WC predicts that Mn3AuZn2 (Cmmm) (-0.8% uniaxial strain along [001]) has a magnetic moment per atom of 1.63 μ_B/atom. LDA predicts that CrN (I4/mmm) (remark: doubtful) has a density of states N(E) averaged over approximately E_F ± 0.4 eV of 0.784 states/eV per atom. GFN1-xTB (tight binding) predicts that Mo2WS6 (Cm) (uniaxially strained by -0.75% along [010]) has a calculated lowest direct band-gap energy E_dir of 1.666 eV. PBE gives Ta3Hf2V3C8 (Pm) (biaxial ε_∥ = +2%, (100) plane) an a-axis length of 6.231 Å, a b of 4.516 Å, a lattice constant c of 7.133 Å, a mass density of 10.68 g/cm^3, a mean nearest-neighbour distance of 2.150 Å and a shortest bond length from C to its first coordination sphere of 2.051 Å. GFN1-xTB (tight binding) predicts that ZnCu7 (P2/m) has a volume of 14.7 Å^3/atom. MACE-MPA-0 (machine-learned potential) predicts that PbCa2BaSe (P4/mmm) has a bulk elastic modulus of 25 GPa. TASK gives NiTiGe (F-43m) (constrained to the TiNiSn lattice) a calculated band-gap energy of 0.74 eV. PBEsol predicts that Cr3GaB4 (Pmmm) (+3.6% biaxial strain in the (001) plane) has a density of states N(E) averaged over approximately E_F ± 0.2 eV of 0.602 states/eV per atom, an E(ε) − E(0) of 33.84 meV/atom and a mean in-plane stress (negative in compression) of 16.99 GPa. PET-OMat-S (machine-learned potential) predicts that AgMo (Cmmm) (ε_biax = -2.4% in the (100) plane, all other strains zero) has an E(ε) − E(0) of 19.92 meV/atom and a mean in-plane stress (negative in compression) of -8.366 GPa. PET-OMat-S (machine-learned potential) gives CoNiNa2As2 (P-4m2) (biaxial ε_∥ = -2.25%, (110) plane) an E(ε) − E(0) of 4.264 meV/atom and a mean in-plane stress (negative in compression) of -1.747 GPa. PBE gives WNbSi4 (C2/m) a shortest bond length from W to its first coordination sphere of 2.648 Å and a distance from tungsten to the furthest atom in its first coordination sphere of 2.681 Å. PBE+D3 predicts that BiSbTe2 (P3m1) (remark: doubtful: it includes the strain energy of another functional's geometry) has a heat of formation of -0.16 eV per atom. EAM (force field) predicts that Cu2NiCo (Cmmm) has a modulus of rigidity (Hill average) of 68.15 GPa, a polycrystalline Young's modulus (Hill) of 177.0 GPa, a VRH Poisson's ratio of 0.298, a longitudinal sound velocity v_l (polycrystalline) of 5.155 km s⁻¹, an isotropic aggregate V_S of 2.763 km s⁻¹ and a Debye temperature from elastic constants of 408.4 K. r²SCAN gives K2SnBr3I3 (Fmm2) an electron effective mass of 0.30 m0. rigid-ion Morse (force field) predicts that Cr2MnO4 (I4_1md) (remark: doubtful) has a bulk elastic modulus of 168 GPa. Experiment gives Cr2MnO4 (Fd-3m) a bulk modulus of 199.2 GPa (powder, synchrotron XRD in diamond-anvil cell to 9 GPa). revTPSS gives TiZrBa2O6 (P4/mmm) a calculated band-gap energy of 1.85 eV. In experiments on TiZrBa2O6 (alloy, Pm-3m), the band gap is 3.3 eV (diffuse reflectance). PBE predicts that CsCl-type ZrCu (biaxial ε_∥ = +2%, (111) plane) has a mean magnitude of the group velocity on the Fermi surface of 2.891 10⁵ m/s. PBE gives cubic perovskite ZrPbO3 a modulus of rigidity (Hill average) of 78.68 GPa, a polycrystalline Young's modulus (Hill) of 202.2 GPa, an elastic tensor component C11 of 294.7 GPa, an elastic tensor component C12 of 87.65 GPa and an elastic tensor component C44 of 65.41 GPa. When it is measured, the C11 is 180.3 GPa (cubic perovskite, single crystal, paraelectric phase, softened close to the antiferroelectric transition temperature, Brillouin light scattering) and the C44 is 71.3 GPa (cubic perovskite, single crystal, paraelectric phase, about 151 K above the antiferroelectric transition, Brillouin light scattering). r2SCAN+rVV10 gives PtNbS2Se2 (P-6m2) a density of states N(E) averaged over approximately E_F ± 0.2 eV of 0.696 states/eV per atom. PBEsol gives cubic perovskite SnPbO3 a volume of 13.4 Å^3/atom. In the lab, SnPbO3 (Fd-3m) shows a volume of 15.39 Å³/atom (diffraction). HSEsol predicts that a 2D sheet of V2Sn3O8 (biaxially strained in plane by +3.6%) has an electron affinity of 3.19 eV. PBE gives hexagonal WO3 (P6/mmm) a bulk elastic modulus of 181 GPa. Experiment gives WO3 (P21/c) a bulk modulus of 27 GPa. SCAN predicts that YSc2N3 (P-3m1) has a hole eff. mass (directional harmonic avg.) of 0.359 m0. MS2 predicts that TaWO4 (P-421m) has a density of states N(E) averaged over approximately E_F ± 0.4 eV of 0.367 states/eV per atom. rVV10 gives L12 Ni3Pt (Pm-3m) a bulk elastic modulus of 194 GPa. revPBE predicts that BiScLa2O6 (P4/mmm) (at 3 GPa) has a calculated band-gap energy of 0.00 eV. vdW-DF-C09 predicts that Co2InSb (C2/m) (-3% biaxial strain in the (100) plane) has a density of states N(E) averaged over approximately E_F ± 0.2 eV of 0.885 states/eV per atom. PBE predicts that AlMgZr4C2 (P-6m2) has a density of states N(E) averaged over approximately E_F ± 0.2 eV of 0.619 states/eV per atom. PBEsol predicts that sinoite (Si2N2O) (+2% strain along [001], no Poisson relaxation) has a mean nearest-neighbour distance of 1.675 Å, a shortest bond length from O to its first coordination sphere of 1.634 Å and a distance from oxygen to the furthest atom in its first coordination sphere of 1.634 Å. PBE predicts that Si2GeO6 (C222) (biaxial ε_∥ = +2%, (001) plane) has a mean in-plane stress (negative in compression) of 2.333 GPa. rigid-ion Morse (force field) gives SnSi2O6 (C2) (uniaxially strained by +0.5% along [100]) an E(ε) − E(0) of 0.044 meV/atom and a uniaxial stress (tension positive) of 0.230 GPa. HSE06@PBE gives MgZnO2 (P3m1) (+3.6% biaxial strain in the (0001) plane) a calculated band-gap energy of 3.29 eV. As measured, Mg0.5Zn0.5O (alloy) has a band gap of 4.5 eV (film).